We ran PET-OMat-S (machine-learned potential) on Sn2Si5C (P-42m) and found that its shear modulus (Hill average) is 31.79 GPa, its Young's modulus (Hill average) is 84.27 GPa, its highest zone-centre vibration of the computed cell is 541.9 cm⁻¹, its Poisson's ratio (Hill average) is 0.326, its Vickers hardness (empirical estimate) is 4.800 GPa and its longitudinal speed of sound in a polycrystal is 5.585 km/s.
We ran r²SCAN on the (110) surface of PaSO (F-43m) (6.3 Å film) and found that its density of states within about 0.2 eV of the Fermi level is 2.056 states/eV per atom.
When Sn₄As₃(101̄1) surface (R3̄m) (7.2 Å thick film) is calculated with PET-OMat-S (machine-learned potential), the surface energy is 0.42 J/m2.
We ran PBE+D3(BJ) on S-site Cl in Zr₂Pt₃S₂Se₈ (P3̄m1) (site fraction 1/6) and found that its substitution energy is -0.16 eV.
We ran RPBE on the (010) surface of W3Ge2Si4 (C2/m) (6.9 Å film) and found that its work function is 4.22 eV.
We ran r²SCAN on wurtzite MgSe(112̄0) surface (P6₃mc) (10.5 Å thick film) and found that its electron affinity is 3.10 eV.
When a 2D slab of orthorhombic GeS (2 ML) is calculated with optB86b-vdW, the ionization energy is 5.15 eV. In experiments on GeS (orthorhombic layered, Pnma), the ionisation energy is 5.74 eV (XPS).
When CuPt-ordered GaP₀.₅As₀.₅(112̄0) surface (R3m) (7.8 Å thick film) is calculated with PBEsol, the ionization energy is 5.15 eV.
When a neutral C vacancy (site 2 of 4) in ordered SnSi₁.₅Ge₀.₅C₂ (Cm) (30-site supercell) is calculated with PBEsol, the largest shift of a host atom is 0.197 Å.
When C-site P in Ge₂SiC (Pmm2) (doped with 6.25% phosphorus) is calculated with r²SCAN (remark: doubtful: the cells may differ in a second way, such as a distortion that only some of them made, so their differences needn't come from the stated change), the lattice constant a is 3.519 Å, the lattice constant b is 3.609 Å, the lattice constant c is 5.122 Å, the mean distance from the doped site to its 4 nearest neighbours is 2.385 Å and the change in volume per atom is 2.178 %.
When orthorhombic PtSi (Pnma) is calculated with RPBE (remark: doubtful: it includes the strain energy of another functional's geometry), the energy of formation is -0.60 eV/atom. Experiment gives it a formation enthalpy of -120 kJ/mol (298.15 K).
When Ga₂AlAsSb₂ (P3m1) is calculated with HSEsol (remark: doubtful: the run may have ended in a false, metastable or unconverged electronic or spin state), the theoretical band gap is 0.00 eV.
We ran HSE06@PBE on neutral antisite As on the Ga sublattice in zinc-blende GaAs (32-site supercell) and found that its theoretical widest gap near the Fermi level is 0.390 eV and its theoretical gap between filled and empty levels is 0.390 eV. As measured, undoped GaAs (sphalerite, F-43m) has a band gap of 1.42 eV (298 K).
When ordered PbZr₀.₅Ti₀.₅O₃(010) surface (Amm2) (12.0 Å thick film) is calculated with PBEsol, the ionization energy is 5.48 eV.
We ran LDA on a neutral Sr vacancy in Sr₂HfSnO₆ (C2/m) (30-site supercell) and found that its net spin moment of the cell is 1.928 μB and its largest spin moment on one atom is 0.157 μB.
We ran r²SCAN on Zn6S2SeTe3 (P3m1) and found that its energy of formation is -0.68 eV/atom.
We ran vdW-DF-cx on Ta-site La in TaIrO₄ (Pmn2₁) (site fraction 1/4) and found that its substitution energy is -1.71 eV.
We ran LDA (VWN) on Sb-site Se in ordered AlSb₀.₂₅As₀.₇₅ (P4̄3m) (site fraction 1/4) (remark: doubtful) and found that its net spin moment of the cell is 0.017 μB and its largest spin moment on one atom is 0.000 μB.
When HfZr₅CN₅ (Cm) is calculated with r²SCAN, the energy of formation is -1.87 eV/atom.
When HfZr₂CN₂(101̄0) surface (P3̄m1) (11.2 Å thick film) is calculated with PBE, the work function is 3.06 eV.
When the (10-10) surface of wurtzite MgO (P63mc) (5.7 Å film) is calculated with r²SCAN, the ionization energy is 5.81 eV. In the lab, MgO (Fm-3m) shows an ionisation energy of 6.7 eV (MIES).
When neutral antisite Hg on the Te sublattice in Hg₂ZnTeS₂ (Cm) (30-atom simulation cell, with respect to the elemental phases) is calculated with PBE (remark: doubtful), the defect formation energy is 1.88 eV.
When the (110) surface of rutile TiO2 (P42/mnm) (13.1 Å film) is calculated with PBE, the theoretical smallest direct gap is 2.103 eV. In experiments on bulk TiO2 (rutile, P42/mnm), the smallest direct gap is 3.2 eV.
We ran PBE+D3(BJ) on a 2D slab of ordered GaSe₀.₅S₀.₅ (P3̄m1) (2 ML) and found that its cleavage energy is 0.32 J/m2.
When the (100) surface of KLaHf2O6 (Imm2) (5.9 Å film) is calculated with PBEsol (remark: doubtful: it includes the strain energy of another functional's geometry), the surface energy is 1.11 J/m2.
When the (10-10) surface of wurtzite AlN (P63mc) (13.5 Å film) is calculated with rSCAN, the ionization energy is 5.93 eV. Experiment gives AlN (P63mc) an ionisation energy of 9.5 eV (air-exposed epitaxial film, unchanged after sputter and anneal, synchrotron ARUPS).
We ran PBE on the (11-20) surface of Cu2AlGaO4 (P-3m1) (7.4 Å film) and found that its mean distance to the nearest neighbour is 1.859 Å, its distance between the film's outermost nuclei is 6.167 Å and its shortest distance between two atoms is 1.780 Å.
When MnNiTe₂ (R3m) is calculated with rev-vdW-DF2, the net moment is 0.84 μB/atom.
We ran PBEsol+D3 on Si-site Sb in stishovite (SiO₂) (P4₂/mnm) (site fraction 1/8) (remark: doubtful: it includes the strain energy of another functional's geometry) and found that its substitution energy is 8.42 eV.
When CdMnS₂(100) surface (Pmn2₁) (6.1 Å thick film) is calculated with SevenNet-l3i5 (machine-learned potential), the surface energy is 0.34 J/m2.
We ran PBE+D3(BJ) on ordered W₀.₇₅Mo₀.₂₅Se₀.₂₅S₁.₂₅Te₀.₅ (Pm) and found that its mean electron mass is 0.60 m_e.
When a neutral C-on-Si antisite in SnSi3CGe3 (R3m) (32-atom cell) is calculated with SCAN, the theoretical gap between filled and empty levels is 0.000 eV.